- AuPt, (110)-oriented slab, about 8 Å thick, with aluminum in place of the outermost gold: GGA-PBE work function 4.87 eV
- (11-20)-oriented CSi3 surface in R3m, no. 160, d_slab = 5.1 Å: GGA-PBE work function 5.02 eV
- (11-20)-oriented AgRu surface in P-6m2, no. 187, d_slab = 6.7 Å: r²SCAN work function 4.32 eV
- (100)-oriented Co2NiSi6 surface in I4/mmm, no. 139, d_slab = 5.6 Å: r²SCAN work function 4.98 eV
- (100)-oriented Ge2Si5C surface in I-4, no. 82, d_slab = 7.9 Å: SCAN work function 4.79 eV
- (010)-oriented Ba3Al2Si2 surface in Immm, no. 71, d_slab = 5.0 Å: GGA-PBEsol work function 2.11 eV
- W3Mo in R-3m, (0001) surface, 5.5 Å film: GGA-PBE work function 4.13 eV
- (110)-oriented rock-salt indium monoselenide surface in Fm-3m, no. 225, d_slab = 10.5 Å: r²SCAN work function 4.48 eV [measured: InSe (R3m): work function = 4.5 eV ((001) face, XPS secondary-electron cutoff)]
- FeCl2 (ferrous chloride) in R-3m, no. 166, freestanding sheet, 1-layer: rev-vdW-DF2 work function 5.68 eV
- (11-20)-oriented TiNbAlC surface in P-3m1, no. 164, d_slab = 6.1 Å: GGA-PBEsol work function 3.44 eV
- (010)-oriented TiTaAl4 surface in Amm2, no. 38, d_slab = 3.9 Å: GGA-PBE work function 4.16 eV
- (010)-oriented AuCuSn2 surface in Pnnm, no. 58, d_slab = 3.6 Å: WC work function 4.24 eV
- (110)-oriented γ''-iron mononitride surface, d_slab = 10.5 Å: r²SCAN (remark: doubtful) work function 5.14 eV
- (111)-oriented Al3Zn surface in Pm-3m, no. 221, d_slab = 11.6 Å: GGA-PBEsol work function 4.12 eV
- WN (tungsten mononitride) in P6_3/mmc, no. 194, (10-10) slab, d_slab = 4.9 Å: GGA-PBE work function 4.97 eV [measured: WN (phase not stated): work function = 5 eV (capacitor top electrode material)]
- (11-20)-oriented ZrNb3C2N2 surface in P3m1, no. 156, d_slab = 6.1 Å: r²SCAN work function 3.89 eV
- Fe2As (diiron arsenide) in P4/nmm, no. 129, (001) slab, d_slab = 5.8 Å: GGA-PBEsol work function 4.22 eV
- TaMoCo2 in Pmmm, (110) surface, 4.3 Å film: r²SCAN work function 4.80 eV
- (100)-oriented YTiGe surface in P4/nmm, no. 129, d_slab = 8.0 Å: r²SCAN work function 3.58 eV
- (110)-oriented Ni2InSn surface in Fm-3m, no. 225, d_slab = 9.0 Å: vdW-DF-C09 work function 4.35 eV
- (001)-oriented Ti2SiGe3 surface in P2/c, no. 13, d_slab = 8.7 Å: GGA-PBE work function 3.91 eV
- MnNiAl2 in P4/mmm, (110) surface, 5.9 Å film: r²SCAN (remark: doubtful) work function 4.61 eV
- (010)-oriented ZrTi5N6 surface in C2/m, no. 12, d_slab = 9.2 Å: GGA-PBE work function 3.17 eV
- Hg (mercury) in P6/mmm, no. 191, (11-20) slab, d_slab = 14.0 Å: GGA-PBE work function 4.11 eV [measured: Hg (solid, R-3m): work function = 4.43 eV (polycrystal, 173 K)]